Simulation summary

Ti3Co2Al [#123] by PBEsol => a 2.820 Å, lattice parameter c 10.38 Å, crystal density 5.803 g/cm^3, avg. NN distance r_NN 2.573 Å, minimum atomic pair distance r_min 2.481 Å
BaSrPd2P2 [#164] by HISS => calculated E_gap 0.0 eV
Fe6CoPd5 [Immm] by PBEsol => volume 13 Å³/atom
CsRbCd2P2 [#164], neutral Cd antisite on the P site, supercell of 24 atoms by r2SCAN (remark: doubtful: the moment doesn't fit the electron count, so bands are partly filled on this k-mesh) => net spin magnetization integrated over the cell 1.111 μB, largest atomic spin magnetic moment 0.096 μB
SrAlSi2 [#164] by HSE06 => N(E) within ~0.4 eV of E_F 0.135 states/eV per atom
tin(IV) sulfide (SnS2) [#227] by r2SCAN => calculated width of the largest electronic gap close to E_F 1.532 eV, calculated energy gap between occupied and unoccupied states 1.532 eV; vs observed: SnS2 (P-3m1): band gap 2.28 eV (single crystal, XPS and inverse photoemission)
LiTl(110) [#221], 16.9 Å thick by rev-vdW-DF2 (remark: doubtful: it includes the strain energy of another functional's geometry) => surface energy σ 0.6 J/m^2
CuPd7Ag10 [Cm], middle pair by PBEsol (remark: doubtful: the reference from which the result counts may be unsound) => E(pair) − E(isolated defects) 0.043 eV